{"formula": "CdGa2O4", "sg": "Fd-3m", "case": "fixed CdIn2O4 cell", "xc": "DFT (LDA)", "electron effective mass [m_e]": 0.07}
{"formula": "CsO", "sg": "Immm", "case": "+2% uniaxial strain parallel to [001]", "xc": "DFT-PBEsol", "atomic volume [Å^3/atom]": 25.7, "expt.": "unstrained CsO (Immm): volume 26.11 Å³/atom (diffraction)"}
{"formula": "InAuSb2", "sg": "P3m1", "xc": "PET-MAD-S 1.6 (machine-learned potential)", "remark": "without LO-TO splitting", "highest optical phonon frequency at Γ [cm⁻¹]": 169}
{"formula": "FeGa4", "sg": "Im-3m", "xc": "MACE-MPA-0 (machine-learned potential)", "Poisson's ratio (Hill)": 0.220, "vL (polycrystal) [km s⁻¹]": 5.159, "transverse sound velocity vt of the polycrystalline aggregate [km s⁻¹]": 3.092, "θD^el [K]": 398.4}
{"formula": "YAH (YAlO3)", "xc": "TPSS", "atomic volume [Å^3/atom]": 11.9, "expt.": "volume 12.34 Å³/atom (diffraction)"}
{"formula": "LiH", "sg": "Fm-3m", "case": "+2% biaxial strain in the (001) plane, other dimensions held", "xc": "GLLB-SC", "calculated band gap [eV]": 6.11}
{"formula": "ZrSeTe", "sg": "P3m1", "case": "on the lattice of PtSeTe", "xc": "PBE+D3(BJ)", "calculated band gap [eV]": 0.00}
{"formula": "spinel LiV2O4", "xc": "SCAN", "net magnetic moment μ [μB per atom]": 0.43}
{"formula": "Bi2RuAlO6", "sg": "R-3", "xc": "MACE-MPA-0 (machine-learned potential)", "GH [GPa]": 46.98, "E_VRH [GPa]": 123.8, "Poisson's ratio (Hill)": 0.318, "vL (polycrystal) [km s⁻¹]": 4.464, "transverse sound velocity vt of the polycrystalline aggregate [km s⁻¹]": 2.306, "θD^el [K]": 335.1}
{"formula": "BaSnO2", "sg": "P4mm", "xc": "DFT-PBEsol", "electron effective mass [m_e]": 0.41}
{"formula": "TaNbN2", "sg": "P3m1", "xc": "DFT-PBEsol", "DOS near EF (about ±0.2 eV) [states/eV per atom]": 0.249, "average Fermi velocity [10⁵ m/s]": 3.316}
{"formula": "wurtzite SiGe", "xc": "GFN1-xTB (tight binding)", "relative energy vs. the I-4m2 polymorph [meV/atom]": -411.0}
{"formula": "GaAlAsSb", "sg": "R3m", "case": "+1.5% biaxial strain in the (0001) plane", "xc": "DFT-PBEsol", "perpendicular strain ε⊥ along the (0001) normal [%]": -0.746}
{"formula": "PbNi2TlF9", "sg": "C2/c", "xc": "PBE+U", "net magnetic moment μ [μB per atom]": 0.00}
{"formula": "Ti8C5", "sg": "R-3m", "xc": "DFT-PBE", "atomic volume [Å^3/atom]": 12.4}
{"formula": "CO2", "sg": "P6222", "case": "under 6 GPa", "xc": "DFT-PBEsol", "atomic volume [Å^3/atom]": 7.9, "expt.": "CO2 (Pa-3) at ambient pressure: volume 14.82 Å³/atom (150 K, diffraction)"}